DFT results

chalcopyrite SnBeP2; r2SCAN (remark: no self-trapped carrier was found); energy gain upon hole self-trapping 0.00 eV
Sr2Pd4Zn5 (space group Fmmm), (130) surface; r2SCAN; γ_surf 0.97 J m-2
MoTa7Ba8O16N8 (space group P4mm, #99); r2SCAN; computed bandgap energy 0.89 eV
La3MgO (space group Pm-3m); r2SCAN; magnetic moment 0.00 μB per atom
InSbSi2Te6 (space group P312, #149); HSE06; computed bandgap energy 0.56 eV
K2ZnSbS4H (space group P-1, #2); r2SCAN; E_form -0.92 eV/atom
Au3SbN20O56 (010) surface (space group P-1, #2); r²SCAN+rVV10 (remark: may be polar); γ_surf 0.24 J m-2
FePd6Bi (space group Fm-3m); r2SCAN; volume per atom 15.8 Å^3/atom
Ti5Ga3 (space group I4/mcm), (100) surface; r2SCAN; γ_surf 2.18 J m-2
TaTi2C3 (space group Pnma, #62); PBEsol; volume per atom 10.3 Å^3/atom
xenotime TmPO4; r2SCAN; volume per atom 11.5 Å^3/atom; vs observed: volume 11.62 Å³/atom (diffraction)
Hf3CaN4 (01-18) surface (space group R-3m, #166); r2SCAN; work function 1.78 eV